tetragonal Ti₂CuSn (space group P4/mmm) was studied in DFT (r2SCAN), where its density of electronic states g(E) within roughly 0.2 eV on either side of the Fermi level equals 0.939 states/eV per atom, its average vF equals 3.110 10⁵ m/s, its unscreened plasma energy averaged over polarisation directions equals 4.405 eV, its basal-plane Drude plasma energy ħω_p equals 4.721 eV, its Drude ħω_p (c-axis component) equals 3.693 eV and its ρ × λ (directional average) equals 9.878 10⁻¹⁶ Ω m². Within PET-MAD-S 1.6 (machine-learned potential), Fr2K6Te3Se (space group Fmm2) is found to have an enthalpy of formation of -1.19 eV/atom. Within r2SCAN+D4, tetragonal NaLiSrSiO₄ (space group I4̄) (-1% biaxial strain in the (001) plane) is found to have a strain-induced change in total energy of 1.192 meV/atom and a mean in-plane stress (negative in compression) of -1.617 GPa. Within PBEsol+D3(BJ), tetragonal Ag₂InBS₄ (space group I4̄) (remark: doubtful: it includes the strain energy of another functional's geometry) is found to have an enthalpy of formation of -0.40 eV/atom. tetragonal LaNbO₄ (space group I4₁/a) was studied in DFT-PBEsol, where its enthalpy of formation equals -3.26 eV/atom. Within hybrid DFT (HSE06), tetragonal AgBS₂ (space group I4̄2d) (-3% biaxial strain in the (001) plane) is found to have a calculated direct gap Eg,dir of 3.212 eV. tetragonal PdPtAgGa (space group I4/mmm) was studied in WC, where its enthalpy of formation equals -0.44 eV/atom. BaAl2S4 (space group I422) was studied in evGW@r2SCAN, where its calculated direct gap Eg,dir equals 5.796 eV. When BaAl2S4 (cubic, Pa-3) is measured, the band gap is 4.1 eV. Within DFT-PBEsol, cubic Si₄Ge₃C (space group P4̄3m) is found to have a volume per atom of 17.9 Å³/atom. tetragonal MgCd₄Te₅ (space group I4̄m2) (-1% biaxial strain in the (001) plane) was studied in DFT-PBEsol, where its calculated electronic band gap equals 0.93 eV. Within DFT-PBEsol, Ca4AgZn (space group P4/mmm) is found to have a min. optical phonon freq. at Γ (imag. as negative) of 47.89 cm-1, a ρph(300 K) in the ab plane of 20.25 uOhm cm, a ρc (phonon-limited, 300 K) of 16.04 uOhm cm, an e-ph coupling constant of 0.274 and an electron mean free path at room temperature of 8.910 nm. Within DFT-PBEsol, ScNi4Ga (space group F-43m) is found to have a density of electronic states g(E) within roughly 0.2 eV on either side of the Fermi level of 0.724 states/eV per atom, a Voigt–Reuss–Hill shear modulus of 64.55 GPa, a Young's modulus (Voigt–Reuss–Hill average) of 172.3 GPa, a C11 of 237.5 GPa, a C12 of 141.1 GPa and a C44 of 78.46 GPa. tetragonal K₂CaCdP₂ (space group P4̄m2) was studied in r2SCAN+rVV10 (remark: doubtful), where its directionally averaged hole effective mass (harmonic mean) equals 0.948 m_0. hcp Rh (space group P6₃/mmc) was studied in GFN1-xTB (tight binding), where its volume per atom equals 14.4 Å³/atom. In experiments on Rh (Fm-3m), the volume is 13.75 Å³/atom (diffraction). Within DFT (r2SCAN), 2H-BaNiO₃ (space group P6₃/mmc) (+3% biaxial strain in the (0001) plane) is found to have a lattice parameter along the a axis of 5.819 Å, a unit-cell parameter c of 4.744 Å, a crystal density of 5.825 g/cm3, an avg. NN distance rNN of 2.081 Å, a minimum first-shell distance around Ba of 2.919 Å and a distance from Ba to its farthest first-shell neighbor of 3.046 Å. Experimentally, unstrained BaNiO3 (2H-BaNiO3 type, P63/mmc) has a = 5.629, c = 4.811 Å. rhombohedral InAl₄P₃As₂ (space group R3m) (at 3 GPa) was studied in DFT-PBEsol, where its static relative permittivity equals 11.2. Within r2SCAN+SOC, cubic ScZrW₄ (space group F4̄3m) is found to have an enthalpy of formation of -0.03 eV/atom. CsNaCrCl6 (space group P312) (on the lattice of CsNaMoCl6) was studied in r2SCAN+rVV10, where its maximum site-projected spin moment equals 2.271 μ_B. Within hybrid DFT (HSE06), triclinic Be₂ScWS₃O₃ (space group P1) (remark: doubtful: a missing or small moment may come from starting with too little spin, or none) is found to have a density of electronic states g(E) within roughly 0.2 eV on either side of the Fermi level of 0.312 states/eV per atom. tetragonal VCuAs (space group P4/nmm) was studied in PET-MAD-S 1.6 (machine-learned potential), where its volume per atom equals 14.2 Å³/atom. Within rev-vdW-DF2, CuAl4 (space group R-3m) is found to have a volume per atom of 15.3 Å³/atom. tetragonal CuAuMnGeSe₄ (space group I4̄) was studied in SCAN, where its density of electronic states g(E) within roughly 0.4 eV on either side of the Fermi level equals 0.114 states/eV per atom, its spin polarization around the Fermi energy equals 31.09 % and its maximum site-projected spin moment equals 4.370 μ_B. Within DFT-PBEsol, monoclinic GeAlGaO₄ (space group Cc) is found to have a calculated electronic band gap of 3.79 eV. cubic Rb₂PbZnF₆ (space group Fm3̄m) was studied in HSE06+BSE, where its binding energy of the lowest zero-momentum exciton equals 1.460 eV, its excitation energy of the lowest-lying bright excitonic state equals 4.857 eV and its n at 589 nm including e–h interaction equals 1.703. cubic Ca₂NiPd (space group Fm3̄m) was studied in HSEsol (remark: doubtful: a missing or small moment may come from starting with too little spin, or none; without LO-TO splitting), where its top zone-centre optical mode equals 223 cm-1. Within WC, rhombohedral Na₃LuI₆ (space group R3) is found to have a calculated electronic band gap of 3.43 eV. Within hybrid DFT (HSE06), monoclinic SiO₂ (space group C2) (-0.8% biaxial strain in the (010) plane) is found to have a calculated direct gap Eg,dir of 7.516 eV. In the lab, unstrained SiO2 (P42/mnm) shows an optical gap of 8.75 eV (single crystal, 290 K, optical absorption threshold). Within revPBE0, orthorhombic Sc₂S₃ (space group Immm) (on the lattice of Sc2Se3) is found to have a calculated direct gap Eg,dir of 3.587 eV. As measured, unstrained Sc2S3 (Fddd) has a band gap of 2.8 eV. Within DFT-PBEsol, AuSnAs (space group R3m) is found to have a calculated direct gap Eg,dir of 0.827 eV. Within r2SCAN-L, Sc4InSiC2 (space group P-6m2) is found to have an enthalpy of formation of -0.65 eV/atom. Within DFT (r2SCAN), orthorhombic SrLaPt₂Ge₆ (space group Amm2) is found to have a calculated electronic band gap of 0.00 eV. Within HSE12s+SOC, trigonal W₃VC₂Si₂ (space group P3m1) (on the lattice of W3TiC2Si2) is found to have a calculated electronic band gap of 0.00 eV.